First-principles data

Task: estimate the PBEsol result for Ti2ZnN in R-3m (uniaxial [1-100] strain of +1.6%).
Answer: volume per atom 12.8 A^3/atom

Task: estimate the r2SCAN+D3(BJ) result for C16H10ZnN4O2 in P-1 (-1.2% uniaxial strain along [100]).
Answer: volume per atom 9.7 A^3/atom

Q: What does PBEsol give for Ir3Ag2Cu2 in I4mm?
A: The volume per atom is 14.1 A^3/atom.

Q: What does PET-OMat-S (machine-learned potential) give for Na2SnCl4 in Cmmm?
A: The volume per atom is 28.3 A^3/atom.

Q: What does PBEsol give for Fe3CoPdIr in P3m1?
A: The volume per atom is 12.4 A^3/atom.

Q: What does HSE06+D3 give for AuCN in P6mm?
A: The volume per atom is 18.5 A^3/atom.

Q: What does r²SCAN give for quartz-type germanium dioxide (uniaxial [1-100] strain of +1.5%)?
A: The volume per atom is 13.7 A^3/atom.
Experimentally, unstrained GeO2 (P3221) has a volume of 13.53 Å³/atom (diffraction).

Task: estimate the PET-OMat-S (machine-learned potential) result for Ti3Ag3Au in Cmmm (-2.4% biaxial strain parallel to (010)).
Answer: volume per atom 16.9 A^3/atom